Cs₂RbCl₃ (P3̄m1) by DFT-r2SCAN -> atomic volume 40.5 Å³ per atom
Sn₃S₂Se₄ (P3̄m1) by r²SCAN+rVV10 -> atomic volume 25.2 Å³ per atom
Ba₂ZnGe (Fm3̄m) by PBEsol+SOC -> atomic volume 31.2 Å³ per atom
RbSnTe₂F (P2₁/m) by DFT-r2SCAN -> atomic volume 31.0 Å³ per atom
Y₄GaN₅ (Immm) by DFT-HSE06 -> atomic volume 13.6 Å³ per atom
strontium orthogermanate (P2₁/c) by DFT-HSE06 -> atomic volume 15.0 Å³ per atom
Na3TeF (Pm-3m), +2.4% uniaxial strain along [111] by DFT-r2SCAN -> atomic volume 20.6 Å³ per atom
Cd₂HgSe₃ (Cc), ε_biax = +1.5% in the (001) plane by DFT-PBEsol -> atomic volume 28.8 Å³ per atom
Zr₅VN₆ (P3̄m1) by r²SCAN+rVV10 (remark: not the ground state; doubtful) -> atomic volume 11.4 Å³ per atom
4H-carborundum, ε_biax = +0.5% in the (101̄0) plane by Tersoff (force field) -> atomic volume 10.2 Å³ per atom [measured: unstrained SiC (24-layer polytype, R3m): volume 10.37 Å³/atom (diffraction)]
ZrWAlC (P-3m1) by DFT-HSE06 -> atomic volume 15.0 Å³ per atom
K2CaH3F (Immm), -1% biaxial strain in the (001) plane by DFT-PBEsol -> atomic volume 18.7 Å³ per atom
Zn2AlNO2 (Cmc21) by r²SCAN+D3(BJ) -> atomic volume 11.2 Å³ per atom
InP (P42/mnm) by DFT-r2SCAN -> atomic volume 27.1 Å³ per atom [measured: InP (F-43m): volume 25.41 Å³/atom (diffraction)]
GaAl₄P₅ (I4̄), ε_biax = -0.8% in the (001) plane by GFN1-xTB (tight binding) -> atomic volume 21.4 Å³ per atom
CuAu2In4 (R-3m) by TM -> atomic volume 21.3 Å³ per atom
Ba₂BO₃Br (P321) by DFT (LDA) -> atomic volume 22.9 Å³ per atom
MgZn₄SeTe₄ (Imm2), -1.2% [001] uniaxial strain by MACE-MPA-0 (machine-learned potential) -> atomic volume 29.4 Å³ per atom
copper germanium telluride (Imm2) by SG4 -> atomic volume 26.1 Å³ per atom
cubic rubidium calcium tribromide by SCAN -> atomic volume 36.4 Å³ per atom
AgRhPt₂Al₄ (P4mm) by DFT-r2SCAN -> atomic volume 14.5 Å³ per atom
GaAl₂N₃ (I4̄m2), +2.4% [100] uniaxial strain by PET-OMat-S (machine-learned potential) -> atomic volume 11.1 Å³ per atom
Hf2Zr2CN3 (P-3m1) by r²SCAN+rVV10 -> atomic volume 12.0 Å³ per atom
calcium dioxide (Cmcm), ε_biax = +3% in the (001) plane by DFT-HSE06 -> atomic volume 15.0 Å³ per atom
scheelite zirconium orthogermanate, ε_biax = -0.8% in the (100) plane by PET-OMAD-S (machine-learned potential) -> atomic volume 10.3 Å³ per atom [measured: unstrained ZrGeO4 (I41/a): volume 10.41 Å³/atom (diffraction)]
CsSiH3 (P21/m) by rSCAN -> atomic volume 21.2 Å³ per atom
K₃VSe₄ (I4̄3m) by rVV10 -> atomic volume 30.6 Å³ per atom
Ir₄Bi₄SeS₃ (R3) by DFT-HSE06 -> atomic volume 19.7 Å³ per atom
Au₂GaBS₄ (I4̄) by DFT-r2SCAN -> atomic volume 18.5 Å³ per atom
In₄AsPBi₂ (I4̄), ε_biax = +0.75% in the (001) plane by DFT-HSE06 -> atomic volume 32.4 Å³ per atom
Ta₃Al₅ (Fmm2) by SCAN -> atomic volume 16.4 Å³ per atom
MoTaO₄ (P4̄2₁m) by CHGNet 0.3.0 (machine-learned potential) (remark: doubtful: it relaxed to a cell whose proportions differ from the given one's by over 8%) -> atomic volume 12.5 Å³ per atom